DFT results

PBEsol predicts that wurtzite MgO (+2.4% strain along [0001], no Poisson relaxation) (remark: without LO-TO splitting) has a highest optical phonon frequency at Γ of 512 1/cm. In the lab, unstrained MgO (rocksalt, Fm-3m) shows a highest zone-centre phonon of 396 cm⁻¹ (single crystal, 300 K, infrared spectroscopic ellipsometry).
PBEsol predicts that hexagonal LiSbZn has a mean atomic volume of 19.8 Å³/atom.
PBEsol gives rhombohedral Ag2CoCu2 (R3m, No. 160) ((0001) in-plane biaxial strain of +1.5%, no out-of-plane cell relaxation) an average nearest-neighbor distance of 2.620 angstrom, a minimum distance from Cu to its nearest neighbors of 2.485 angstrom and a first-shell Cu bond distance (max.) of 2.725 angstrom.
r2SCAN predicts that rhombohedral GaInO4Zn (R3m, No. 160) (uniaxial strain ∥ [11-20]: +1%) has an electron effective mass m* of 0.21 m_e. Measurements on unstrained GaInO4Zn (amorphous) find an electron mass of 0.34 m_e.